Computed values

[SevenNet-0+D3(BJ) (machine-learned potential)] monoclinic ordered Ba0.5Ca1.5LaNbO6 in Pm, monoclinic: E_f = -3.1 eV per atom
[PET-OMAD-S (machine-learned potential)] Li2SrAsH in Cmcm: E_f = -0.8 eV per atom
[HSE06] tetragonal Cu9ZnGa2 in P4/mmm, tetragonal, neutral antisite zinc on the gallium sublattice (Zn_Ga), 48-site supercell, all Δμ = 0 relative to the elemental phases (remark: doubtful: it includes the strain energy of another functional's geometry): E_form = 0.1 eV
[r2SCAN] reidite (ZrSiO4) in I41/a, La substituting for Zr, 1 in 4: ΔE_sub = 3.3 eV
[r2SCAN+SOC] cubic Sc2AgGa in Fm-3m, cubic, neutral antisite scandium on the gallium sublattice (Sc_Ga), 32 atoms/cell: N(E) within ~0.4 eV of EF = 0.924 states/eV per atom
[PBEsol] monoclinic NiAgZn4(100) slab in C2/m, monoclinic, slab thickness = 4.3 Å: electron work function = 3.8 eV
[PET-OMAD-S (machine-learned potential)] trigonal Ge3Si2C(11-20) slab in P3m1, trigonal, slab thickness = 7.4 Å: surface energy γ = 1.0 J m-2
[M08-SO] hexagonal zinc telluride in P6_3mc, hexagonal, niobium substituting for zinc (Nb_Zn), site fraction 1/18 (remark: doubtful): calculated largest energy gap near the Fermi level = 2.724 eV, calculated gap between the highest occupied and lowest unoccupied levels = 2.724 eV; vs lab value: ZnTe (P63mc): band gap 2.3 eV (nanostructure, micro-photoluminescence of single nanowires at room temperature)
[LDA] rhombohedral Ag2PbSnCl6 in R3, rhombohedral, neutral silver vacancy (V_Ag) (site 1 of 2), 30-site supercell, all Δμ = 0 relative to the elemental phases (remark: doubtful: it includes the strain energy of another functional's geometry): E_form = 0.8 eV
[PBEsol] Ir3Zn in P-6m2: N(E) within ~0.4 eV of EF = 0.962 states/eV per atom
[r2SCAN] RhCu3Al6 in P3m1, In substituting for Al (site 1 of 6), 1 in 18: a-axis lattice constant = 4.153 Å, lattice parameter c = 10.05 Å, mean dopant–neighbour distance over the 11 closest atoms = 2.851 Å, ΔV/V (per-atom volumes) = 1.532 %
[r2SCAN] triclinic Ga7BAs4Sb4 in P1, triclinic: calculated largest energy gap near the Fermi level = 0.210 eV, calculated gap between the highest occupied and lowest unoccupied levels = 0.210 eV
[PBEsol] Lu2BiO2, (101) film, about 7 Å thick (on the ordered crystal's own axes), with Y for the outermost Lu (remark: doubtful): electron work function = 2.6 eV
[PBEsol] IrRh2In3, (010)-cut slab, film thickness ~13 Å, {110}-oriented with respect to the parent cubic axes, Zn in place of the outermost In: mean distance to the closest neighbouring atom = 2.688 Å, geometric thickness (center to center of the outermost atoms) = 10.73 Å, shortest interatomic distance between a substituted site and the remainder of the film = 2.667 Å
[PBEsol] orthorhombic cesium tetrabromogallate in Pnma, orthorhombic, neutral cesium vacancy (V_Cs), 24-site supercell, all Δμ = 0 relative to the elemental phases: E_form = 5.1 eV
[PBEsol] PtNi2CuAl4 in Pmmm: a-axis lattice constant = 2.940 Å, b-axis length = 5.794 Å, lattice parameter c = 5.949 Å
[TPSS] Mg14NiSn in Amm2, neutral Mg vacancy (site 2 of 7), 32-atom cell, from the pure elements (remark: doubtful: it includes the strain energy of another functional's geometry): E_form = 0.9 eV
[r2SCAN] orthorhombic ordered Rb0.5K0.5C(010) slab in Pnma, orthorhombic, slab thickness = 8.6 Å: E_vac − E_CBM = 0.5 eV
[HISS+SOC] monoclinic SrCuInSe3(010) slab in P2_1/m, monoclinic, slab thickness = 4.0 Å (remark: doubtful: it includes the strain energy of another functional's geometry): surface energy γ = 0.3 J m-2
[r2SCAN+rVV10] cubic TiCu2 in Fd-3m, cubic, magnesium substituting for titanium (Mg_Ti), site fraction 1/8: N(E) within ~0.4 eV of EF = 0.745 states/eV per atom, spin polarization near the Fermi level = 12.59 %, total magnetic moment per cell = 13 μ_B, highest spin moment of any atom = 1.407 μ_B
[r2SCAN] Co5Se8 in I-4m2, neutral Co vacancy (6-fold site), 26-atom cell: mean outward displacement of first-shell atoms from the defect site = 0.002 Å, maximum change in position of a host atom = 0.380 Å
[r2SCAN+SOC] Y4AuAl3 in P4/mmm, (110) surface, 5.0 Å film: calculated band gap = 0.0 eV
[HSE12] monoclinic Sr4RhAg2(110) slab in C2/m, monoclinic, slab thickness = 8.8 Å: N(E) within ~0.2 eV of EF = 0.516 states/eV per atom
[PBEsol] monoclinic SrIrZnO5 in C2/c, monoclinic, cadmium substituting for zinc (Cd_Zn), site fraction 1/4 (remark: doubtful): ΔE_sub = 1.4 eV